Formula; Space group; System; Functional; Remark; Magnetization M [Bohr magnetons per atom]; experiment
ordered Mg0.5Cd0.5CoO2; Cmmm, #65; -; PBEsol; -; 0.71; -
MnCo3; P6_3/mmc, #194; biaxially strained by +2% in the (0001) plane; PBEsol; -; 0.54; unstrained Co0.75Mn0.25 (alloy, Fm-3m): saturation moment per atom = 0.5 μB (magnetisation)
Ti6IrCo; I4/mmm, #139; -; LDA (VWN); -; 0.06; -
Mn3Fe3PtCo; P4mm, #99; (001)-plane biaxial strain: +1.5%, cell clamped out of plane; r2SCAN; -; 2.51; -
CrVZrN3; P3m1; -0.75% biaxial strain in the (0001) plane; OFR2; doubtful; 0.23; -
CuNiO2; C2/m, #12; ↑↑↓; SOGGA; -; 0.08; -
Hf4Fe3Rh; Pmmm, #47; -; WC; -; 0.10; -
BaPbMnO4; I4mm, #107; -; HISS; -; 0.00; -
MgAg2Mn2O6; R-3, #148; -; HSE06; -; 0.55; -
CoCuAuAgSn4; Cm, #8; -; PBEsol; -; 0.02; -
PbMoF6; Fm-3m, #225; -; PBEsol; -; 0.25; -
TiFe4Ir; F-43m; +2.4% uniaxial strain along [001]; HSE06; doubtful; 1.83; -
GaCoF6; R-3; -; PBEsol; -; 0.50; -
U2Rh2Sn; P4/mbm, #127; biaxially strained by +4.5% in the (001) plane; PBEsol; -; 0.51; -
CoNi5; C2/m; +2% biaxial strain in the (001) plane; WC; -; 0.80; -
CrCo2Ge; P4/mmm; at 2 GPa; r2SCAN; -; 1.00; -